With PET-MAD-S 1.6 (machine-learned potential), we obtain for AlCu4Sc5 (No. 123) an elastic stiffness constant C44 of 50.13 GPa, an isotropic Poisson ratio (VRH) of 0.270, a polycrystalline longitudinal sound velocity of 5.409 km s⁻¹, a shear sound speed (polycrystalline) of 3.034 km s⁻¹ and a ΘD (elastic) of 387.5 K.
As measured, C (graphene, P63/mmc) has a work function of 4.6 eV (monolayer). With r2SCAN+rVV10, we obtain for an isolated sheet of C (No. 191) (2 layers) (remark: doubtful) an electron work function of 4.30 eV.